Simulation summary

* CuPt-ordered AlInP2: DFT-r2SCAN calculated electronic band gap 1.68 eV; vs experimental value: In0.5Al0.5P (zincblende random alloy, F-43m): smallest direct gap 2.6 eV (film, low-temperature optical absorption)
* BiScO2Te in I4mm, -3% isotropic strain within the (110) plane: PW91 calculated electronic band gap 0.86 eV
* Ti2SrBaO6 in P4/mmm: GW (G₀W₀@PBE) calculated electronic band gap 3.11 eV; vs experimental value: Ba0.5Sr0.5TiO3 (alloy, Pm-3m): optical gap 3.05 eV (film, spin-coated at 5500 rpm on Si, annealed at 850 C, Tauc plot from reflectance)
* MgBaF2Cl2 in Cm: DFT-PBEsol calculated electronic band gap 5.03 eV
* PbSnSeTe in P4/mmm, at 4 GPa: WC calculated electronic band gap 0.00 eV
* Ga3InN2As2 in Amm2: PBE+D3(BJ) calculated electronic band gap 0.00 eV
* Nb3TaC2N2 in I4/mmm, -1.5% isotropic strain within the (001) plane: DFT-r2SCAN calculated electronic band gap 0.00 eV
* AlNbTiLu in Pmm2: DFT-PBEsol calculated electronic band gap 0.00 eV
* Zn7S4Se3 in R3m, ordered, space group R3m, 43% unlike pairs: DFT-r2SCAN calculated electronic band gap 2.07 eV
* NaCsTe in P4/nmm: r2SCANh calculated electronic band gap 2.15 eV
* ZnHgS2 in R3m, lattice parameters set to HgZnSe2 values: B3LYP calculated electronic band gap 1.47 eV
* ZnSiO3 in Ibam: HSE06@PBE calculated electronic band gap 5.29 eV
* Pb2OSe in P-4m2, lattice parameters set to Pb2OS values: DFT (LDA) calculated electronic band gap 0.00 eV
* TaSbO5 in Amm2: DFT-PBE calculated electronic band gap 0.63 eV
* BiBaO2Cl in Cmcm: HSEsol calculated electronic band gap 4.33 eV; vs experimental value: band gap 3.71 eV (powder, UV-vis diffuse reflectance)
* In2AlB3N6 in P-6: PBE+D3(BJ) calculated electronic band gap 2.05 eV
* BiAgCs2IBr5 in I4mm, at 2 GPa: DFT-PBEsol calculated electronic band gap 0.85 eV
* Al4GaAs5 in I-4: AM05 calculated electronic band gap 1.54 eV
* ZrHfO4 in P-4m2, +1.5% isotropic strain within the (001) plane: DFT (LDA) calculated electronic band gap 3.86 eV
* Cu4In7Sn in P-43m: DFT (LDA) calculated electronic band gap 0.00 eV
* AlGa3N4 in P-43m, +2% biaxial strain in (001), no Poisson relaxation: AM05 calculated electronic band gap 2.04 eV; vs experimental value: AlGa3N4 (alloy, P63mc): band gap 3.95 eV (film, 106 nm, 300 K, spectroscopic ellipsometry)
* Ti3NbO8 in Pmm2, +4.5% biaxial strain in (100), no Poisson relaxation: DFT-PBEsol calculated electronic band gap 0.00 eV
* AlGaO3 in R3m, uniaxially strained by -3% along [1-100]: HSE06@PBE calculated electronic band gap 3.71 eV; vs experimental value: AlGaO3 (alloy, R-3c): band gap 6.45 eV (film, XPS energy-loss onset)
* TiHf2SiO8 in I-4m2, uniaxially strained by +2.4% along [110]: DFT-PBE calculated electronic band gap 3.84 eV
* 4H-ZnS: DFT-PBEsol calculated electronic band gap 2.12 eV; vs experimental value: band gap 3.85 eV (4H)
* HfTi2NiSi4 in Pm: DFT (LDA) calculated electronic band gap 0.00 eV
* SiO2 in P6_222, uniaxially strained by -0.75% along [1-100]: DFT-HSE06 calculated electronic band gap 7.51 eV; vs experimental value: unstrained SiO2 (phase not stated): band gap 8.8 eV (approximate value)
* AgInI2, sheet, +1.6% uniaxial strain along a shortest lattice vector, other dimensions held: HSE06@PBE calculated electronic band gap 2.80 eV
* ScInO3 in R32: DFT (LDA) calculated electronic band gap 3.01 eV
* MoW3Se8 in Pmm2, +1.5% isotropic strain within the (010) plane: HSEsol calculated electronic band gap 1.25 eV
* TaKO3 in Pm-3m, uniaxially strained by -1.5% along [111]: GW (G₀W₀@PBE) calculated electronic band gap 3.29 eV; vs experimental value: TaKO3 (Pm-3m): band gap 3.6 eV (n-type)
* Bi2TiZn in P3m1, +2.4% isotropic strain within the (0001) plane: DFT (LDA) calculated electronic band gap 0.36 eV